Zr3Al, (0001) film, about 10 Å thick, with Nb for the outermost Zr; DFT (r2SCAN); density of states within about 0.2 eV of the Fermi level: 1.063 states/eV per atom
w-BN (10-10) surface (P6_3mc, hexagonal), 8.9 Å film; DFT (PBE); ionization energy: 6.33 eV
LiSbS2 (001) surface (C2/c, monoclinic), 10.9 Å film; PBE+D3(BJ) (remark: doubtful: it includes the strain energy of another functional's geometry); surface energy: 0.64 J/m²
TiAl (P-6m2); DFT (r2SCAN); density of states within about 0.2 eV of the Fermi level: 1.130 states/eV per atom; mean Fermi velocity: 3.186 10⁵ m/s
BaSr2Ti3O9 (P-3m1), Ni substituting for Ti (site 1 of 2), 16.7% Ni; DFT (LDA); theoretical widest gap near the Fermi level: 0.936 eV; theoretical gap between filled and empty levels: 0.834 eV
C40 VSi2 (P6422), (0001) surface, 8.5 Å film; DFT (PBE); surface energy: 2.08 J/m²
alpha-NaS (10-10) surface, 17.7 Å film; DFT (PBE); surface energy: 0.43 J/m²
Rh2O3(II)-type In2O3; DFT (r2SCAN); volume: 12.3 Å³ per atom; vs observed: In2O3 (R-3c): volume 12.61 Å³/atom (diffraction)